DFT results

1. MgZnO2 (space group R3m): HSE06@PBE calculated smallest direct gap 3.454 eV; vs experimental value: MgZnO2 (alloy, P63mc): band gap = 4.5 eV (film)
2. PbSi$_{5}$C$_{6}$ (space group P3m1), -0.8% biaxial strain in the (10-10) plane: GFN1-xTB (tight binding) volume 12 Å³ per atom
3. rock-salt niobium monocarbide, -2.4% biaxial strain in the (001) plane, other dimensions held: PBE calculated band gap 0.0 eV; vs experimental value: unstrained NbC (Fm-3m): band gap = 0 eV (a metal, no gap)
4. HfWSe$_{8}$ (space group P422): revTPSS (remark: doubtful: it includes the strain energy of another functional's geometry) formation energy -0.5 eV per atom
5. ordered In$_{0.75}$Ga$_{0.25}$Se (space group Cm): RPBE (remark: doubtful: it includes the strain energy of another functional's geometry) formation energy -0.5 eV per atom
6. cadmium thiogermanate (space group Cc), on the lattice of Cd4SiS6: PBEsol mean distance to the nearest neighbour 2.373 Å, mean distance from the Ge site to its 4 nearest neighbours 2.208 Å
7. Na6CdCl8 (space group Fm-3m): HSE06@PBE calculated band gap 5.4 eV
8. MnCoB2 (space group Pmn21): PBE density of states within about 0.2 eV of the Fermi level 0.506 states/eV per atom, spin polarisation near the Fermi level -46.10 %, largest spin moment on one atom 1.776 μB
9. PtIrGeSi (space group Pmn2$_{1}$), +2% uniaxial strain along [010]: PBE volume 16 Å³ per atom
10. wurtzite GaN (space group P63mc), +2% uniaxial strain along [1-100]: PET-OMat-S (machine-learned potential) (remark: without LO-TO splitting) highest zone-center phonon 663 cm⁻¹; vs experimental value: unstrained GaN (P63mc): highest zone-centre phonon = 692 cm⁻¹ (300 K, inelastic x-ray scattering)
11. 2H-molybdenum ditelluride (space group P6$_{3}$/mmc), +2% uniaxial strain along [11-20]: rev-vdW-DF2 (remark: without LO-TO splitting) highest zone-center phonon 283 cm⁻¹; vs experimental value: unstrained MoTe2 (P63/mmc): highest zone-centre phonon = 290 cm⁻¹ (micro-Raman)
12. Zr$_{2}$GeSiO$_{8}$ (space group I$\bar{4}$), -2.4% uniaxial strain along [001]: PBEsol mean transverse strain 0.608 %